Simulation summary

ScMn6Sn6 (P6/mmm, #191); RPBE (remark: doubtful: it includes the strain energy of another functional's geometry); energy of formation: -0.07 eV per atom
ScInN2 (P4/mmm); LDA; theoretical band gap: 0.61 eV
GaAlBN3 (P6_3mc, #186); PBE+D3(BJ) (remark: doubtful); mean electron mass: 0.86 electron masses
Si5GeN8 (Cc), +1% biaxial strain in the (001) plane; GGA-PBEsol; volume: 11.0 Å³ per atom
LiBiO2 (R-3m, #166); BLYP; mean electron mass: 0.36 electron masses
InAlAs2 (P4/mmm, #123); GGA-PBEsol; volume: 20.5 Å³ per atom
ScBiAl2O6 (R3, #146); PBEsol0; theoretical smallest direct gap: 4.874 eV
Cd4S3Se (P3m1), at 4 GPa; Stillinger-Weber (force field); volume: 24.0 Å³ per atom
TiNbAlC (P-3m1), +0.75% biaxial strain in the (0001) plane; GGA-PBEsol; density of states within about 0.2 eV of the Fermi level: 0.315 states/eV per atom; energy relative to the unstrained cell: 1.405 meV/atom; mean in-plane stress, positive in tension: 2.545 GPa
SiGe (P3m1, #156), +0.5% uniaxial strain along [1-100]; PET-OMat-S+D3(BJ) (machine-learned potential); volume: 21.4 Å³ per atom
PtAuSn8 (C222); PET-OMAD-S (machine-learned potential) (remark: without LO-TO splitting); top optical phonon: 150 cm⁻¹
NbTe4 (niobium tetratelluride) (P4/mcc, #124); GGA-PBE; lowest optical phonon at the zone centre (negative if imaginary): 64.39 cm⁻¹
YGaAlN3 (Imm2, #44); GGA-PBE; theoretical smallest direct gap: 1.368 eV
HfSnS4 (P-3m1), +1.6% uniaxial strain along [11-20], other dimensions held; optB88-vdW (remark: doubtful); hole mass (harmonic mean over directions): 0.914 m_e
HfNb3O8 (Cmmm, #65); GGA-PBEsol; lattice constant a: 6.825 Å; lattice constant b: 6.901 Å; lattice constant c: 6.047 Å; density: 6.824 g/cm³; mean distance to the nearest neighbour: 2.034 Å; shortest distance from Nb to its first shell of neighbours: 2.020 Å
Ge5SiN8 (F-43m, #216), +4.5% uniaxial strain along [111], other dimensions held; HSE06@PBE; theoretical smallest direct gap: 2.814 eV
Sc2AlGaO6 (R3, #146), +1.2% biaxial strain in the (0001) plane; HSE; theoretical band gap: 5.93 eV
ZrGeSb (P4/nmm), +1.5% shear strain between [100] and [001]; PET-MAD-S 1.6 (machine-learned potential); energy relative to the unstrained cell: 1.353 meV/atom; shear stress: 1.300 GPa
EuAu4Sb12 (Im-3, #204); PBE+U; volume: 28.6 Å³ per atom
PaN (P63mc); GGA-PBEsol; bulk modulus: 142 GPa
Al8Te2Se3S3 (Cm, #8); rev-vdW-DF2; hole mass (harmonic mean over directions): 0.644 m_e
SnGeSi2O8 (Pmmm), +2.25% shear strain between [100] and [001]; SevenNet-0 (machine-learned potential); energy relative to the unstrained cell: 1.495 meV/atom; shear stress: 2.213 GPa
Dy2Co3Ga7Ge2 (Cmcm, #63); GGA-PBE; lattice constant a: 12.82 Å; lattice constant b: 7.484 Å; lattice constant c: 9.283 Å
CsCl-type PdAl; GGA-PBEsol; volume: 14.1 Å³ per atom
Co4GeSi3 (R3, #146), +3.6% shear strain between [0001] and [11-20]; rev-vdW-DF2; energy relative to the unstrained cell: 4.492 meV/atom; shear stress: 3.531 GPa
GeSi7 (C2/m, #12), +1.5% biaxial strain in the (010) plane; HSE06@PBE; theoretical band gap: 1.01 eV
alpha-quartz silica (P3_121, #152), +1.5% biaxial strain in the (0001) plane, other dimensions held; GGA-PBE; mean distance to the nearest neighbour: 1.637 Å; shortest distance from O to its first shell of neighbours: 1.637 Å; longest distance from O to its first shell of neighbours: 1.639 Å
MnFe2Sn (P4/mmm, #123); LDA; net moment: 0.29 μB per atom [experimental value: MnFe2Sn (P63/mmc): saturation moment per atom 1.468 μB (polycrystal, 10 K)]
Ba3SrTa2O9 (P-3m1, #164), -1.6% biaxial strain in the (11-20) plane; GGA-PBEsol; lattice constant a: 5.856 Å; lattice constant c: 7.499 Å; density: 7.394 g/cm³; mean distance to the nearest neighbour: 2.156 Å; shortest distance from Sr to its first shell of neighbours: 2.319 Å; longest distance from Sr to its first shell of neighbours: 2.357 Å [experimental value: unstrained Ba3SrTa2O9 (P-3m1): a = 5.95, c = 7.47 Å (powder)]
ReNa2Cl6 (R-3, #148); rVV10 (remark: not the ground state); elastic constant C33: 27.15 GPa; elastic constant C44: 7.85 GPa; largest spin moment on one atom: 1.786 μB; Poisson's ratio (Hill average): 0.352; longitudinal speed of sound in a polycrystal: 2.843 km/s; transverse speed of sound in a polycrystal: 1.357 km/s
Sn3C2Ge (P3m1, #156), at 2 GPa; GGA-PBE (remark: doubtful); density of states within about 0.4 eV of the Fermi level: 0.161 states/eV per atom
Sn2W2S4Te3Se, sheet; MACE-MPA-0 (machine-learned potential); energy of formation: -0.20 eV per atom